DFT results

Compound & Space group & System & Method & Remark & Work function [eV] & measured \\
\hline
γ-TiCu & P4/nmm & (100) surface, 6.2 Å film & RPBE & - & 3.4 & - \\
titanium monosulfide (TiS) & - & thin (11$\bar{2}$0)-oriented layer, around 11 angstroms thick, outermost sulfur swapped out for selenium & PW91 & - & 3.8 & - \\
ZrTa5C6 & C2/m & (100) surface, 14.4 Å film & PBE & - & 4.1 & - \\
Ni1 Pd1 Si2 & No. 11 & (010) surface plane, 10.2 Å thick & PBE & - & 4.7 & - \\
MoAl12 & Im-3 & (001) surface, 7.6 Å film & PBE & - & 4.1 & - \\
Nb1 S4 Se2 Sn2 & No. 8 & two-dimensional (2D) nanosheet, 2 monolayers & r2SCAN & doubtful & 5.7 & - \\
CoP & Pnma & (100) surface, 10.0 Å film & PBEsol & - & 5.2 & - \\
bcc tungsten & - & (110) surface plane, 6.7 Å thick & PBEsol & - & 4.9 & work function = 5.25 eV (bcc, (110) face, thermionic emission) \\
gold (Au) & No. 139 & (001) surface plane, 5.7 Å thick & LDA & - & 5.2 & Au (fcc, Fm-3m): work function = 5.47 eV (single crystal, (001) face) \\
S4 Se2 Zr3 & - & neutral V$_{Zr}$ defect (site 2 of 2) in a sheet, 27-site supercell & MS2 & - & 6.6 & - \\
AuNiSn & I4/mmm & (001) surface, 18.8 Å film & r2SCAN & - & 4.5 & - \\
Co1 Fe2 Ni1 & No. 123 & (110) surface plane, 4.1 Å thick & PBE & - & 4.7 & - \\
N3 Ti1 Zr2 & No. 71 & (001) surface plane, 14.1 Å thick & PBEsol & - & 2.9 & - \\
rock-salt InAs & Fm-3m & (001) surface, 8.6 Å film & PBE+D3(BJ) & - & 4.7 & InAs (F-43m): work function = 5.07 eV \\
C1 Ge3 & No. 160 & (11$\bar{2}$0) surface plane, 7.2 Å thick & PBEsol & - & 4.3 & - \\
Pd1 Th1 & No. 62 & (001) surface plane, 11.6 Å thick & PBEsol & - & 3.1 & - \\
TaMo & Cmmm & (010) surface, 14.0 Å film & PBEsol & - & 4.7 & - \\
germanium monosulfide (GeS) & - & Br$_{S}$ defect in a sheet, 1 out of 16 & PBEsol & - & 4.1 & - \\
FeB-type titanium monosilicide & - & (001) surface plane, 7.5 Å thick & vdW-DF-C09 & - & 3.9 & - \\
Ca1 Ge1 Si1 & No. 160 & (11$\bar{2}$0) surface plane, 5.9 Å thick & r2SCAN & - & 3.6 & - \\
lutetium nickel borocarbide (LuNi$_{2}$B$_{2}$C) & No. 139 & (100) surface plane, 5.2 Å thick & r2SCAN & - & 4.2 & - \\
Co1 Rh1 & No. 187 & (11$\bar{2}$0) surface plane, 5.3 Å thick & revPBE & - & 4.0 & - \\
delafossite copper indium oxide & No. 166 & (10$\bar{1}$0) surface plane, 3.8 Å thick & SCAN & - & 5.6 & - \\
aluminum (Al) & - & thin (111)-oriented layer, around 12 angstroms thick, outermost aluminum swapped out for titanium & PBE & - & 4.4 & - \\
As2 Bi3 Ga1 In4 & No. 119 & (100) surface plane, 9.2 Å thick & LDA & - & 4.3 & - \\
iron monoboride (FeB) & No. 63 & (001) surface plane, 10.3 Å thick & r2SCAN & doubtful & 4.9 & FeB (Pnma): work function = 3.6 eV \\
Ni3 Pt1 & - & thin (111)-oriented layer, around 8 angstroms thick, outermost platinum swapped out for germanium & PBE & - & 4.9 & - \\
CrN & P-6m2 & (11-20) surface, 6.6 Å film & PBE & doubtful & 4.5 & - \\
nickel germanide (NiGe) & - & thin (010)-oriented layer, around 10 angstroms thick, outermost nickel swapped out for palladium & PBE & - & 4.6 & - \\
As1 P1 Te3 & - & neutral Te$_{P}$ defect in a sheet, 30-site supercell & r2SCAN & - & 4.0 & - \\
Pt1 Sn4 & No. 68 & (001) surface plane, 6.4 Å thick & r²SCAN+SOC & - & 4.4 & Pt1 Sn4 (orthorhombic Pt1 Sn4, Ccce): work function = 4.7 eV (film, (010) face, photoemission secondary electron cut-off) \\
C1 Hf1 N2 Ti2 & No. 71 & (010) surface plane, 8.9 Å thick & LDA & - & 3.4 & - \\